{"compound": "hexagonal WSi2", "method": "DFT-r2SCAN", "elastic constant C44 [GPa]": 155.1, "Poisson's ratio (Hill average)": 0.218, "longitudinal speed of sound in a polycrystal [km/s]": 6.783, "transverse speed of sound in a polycrystal [km/s]": 4.075, "elastic Debye temperature [K]": 565.8, "experiment": "WSi2 (I4/mmm): Poisson's ratio = 0.14, Debye temperature = 625 K (single crystal, from elastic constants, from pulse-echo elastic constants at room temperature)"}
{"compound": "InAl5N5P", "space_group": "P3m1", "method": "MACE-MPA-0 (machine-learned potential)", "elastic constant C44 [GPa]": 46.45}